Calculated properties

formula	space group	system	method	remark	result	experimental value
FrAgHgS$_{2}$	No. 119	-	HSE12s	-	calculated electronic band gap 1.27 eV	-
InAlAsSb	No. 17	-	GGA-PBEsol	-	calculated electronic band gap 0.15 eV	-
BeCd$_{2}$S$_{2}$Se	No. 44	-	PET-MAD-S 1.6 (machine-learned potential)	-	G$_{VRH}$ 24.68 GPa; VRH-averaged elastic modulus E 65.66 GPa; ν$_{VRH}$ 0.331; isotropic aggregate V$_{P}$ 4.559 km/s; shear sound speed (polycrystalline) 2.294 km/s; Debye temperature (elastic) 272.3 K	-
TaVAu$_{10}$	No. 44	-	GGA-PBEsol	not the ground state	bulk modulus B 178 GPa	-
ZnGeO$_{3}$	No. 38	+1.6% uniaxial strain along [010]	r²SCAN	-	strain energy 2.355 meV atom⁻¹; uniaxial stress (+ tensile, − compressive) 3.344 GPa	-
RbKO6	C2/m	-	GGA-PBEsol	-	average volume per atom 16.9 A^3/atom	-
L12 TiPd$_{3}$	No. 221	+1.5% biaxial strain in the (111) plane, other dimensions held	r²SCAN	without LO-TO splitting	highest phonon wavenumber at q = 0 (without LO–TO splitting) 203 cm⁻¹	-
AlN	No. 225	+1.6% uniaxial strain along [111]	PBE0	-	calculated E$_{g}$ (direct) 7.706 eV	AlN (F-43m): smallest direct gap = 5.93 eV (film, spectroscopic ellipsometry)
PbSi3Ge4	Pm	-	GGA-PBEsol	-	average volume per atom 23.5 A^3/atom	-
HfIr$_{3}$	No. 221	-	HSEsol	-	calculated electronic band gap 0.00 eV	-
Cu$_{2}$Te$_{2}$S	No. 12	-	vdW-DF-cx	-	average DOS within approximately ±0.2 eV of the Fermi level 0.470 states/eV per atom	-
NbPt$_{2}$S$_{2}$Se$_{4}$	No. 156	-	mBEEF	-	average DOS within approximately ±0.2 eV of the Fermi level 0.325 states/eV per atom	-